gamma′-tetranickel nitride, -0.8% biaxial strain in the (001) plane by OFR2 → density of states within about 0.2 eV of the Fermi level 1.552 states/eV per atom, spin polarisation near the Fermi level -42.65 %, largest spin moment on one atom 0.667 μB, energy relative to the unstrained cell 1.732 meV/atom, mean in-plane stress, positive in tension -3.817 GPa
Mg2HfZr3In6 (I4mm), at 3 GPa by r2SCAN+SOC → volume 21.2 Å³/atom
Ti4Zn (No. 139), +2.4% biaxial strain in the (100) plane, other dimensions held by PBEsol → lowest optical phonon at the zone centre (negative if imaginary) 102.1 cm⁻¹
MgLaScCd (No. 216), +2% uniaxial strain along [100] by HSE06 → volume 27.1 Å³/atom
Ir2PtNi (No. 47) by PBEsol → transverse speed of sound in a polycrystal 2.677 km/s, elastic Debye temperature 374.4 K
CrC (Cmcm), on the lattice of CrB by PET-OMat-S (machine-learned potential) → lowest optical phonon at the zone centre (negative if imaginary) 141.3 cm⁻¹
Mo2SSeTe2 (No. 6) by HSE06 → density of states within about 0.2 eV of the Fermi level 0.105 states/eV per atom
AsF4 (No. 1), at 4.5 GPa by HSE06+D3(BJ) (remark: without LO-TO splitting) → highest zone-center phonon frequency 782 cm-1
RbScS2 (No. 164) by RS-DDH → computed band gap 3.12 eV
BaZnO2 (Cmcm), -1% biaxial strain in the (010) plane by PET-OMAD-S+D3(BJ) (machine-learned potential) → volume 14.7 Å³/atom; vs experimental value: unstrained BaZnO2 (P3121): volume = 16.84 Å³/atom (diffraction)
Cu3NbS2Te2 (No. 35) by PBEsol → bulk modulus 42 GPa
YPd2Al (No. 194), +1.12% shear strain between [11-20] and [1-100] by HSE06 → density of states within about 0.2 eV of the Fermi level 0.461 states/eV per atom, energy relative to the unstrained cell 0.064 meV/atom, shear stress 0.198 GPa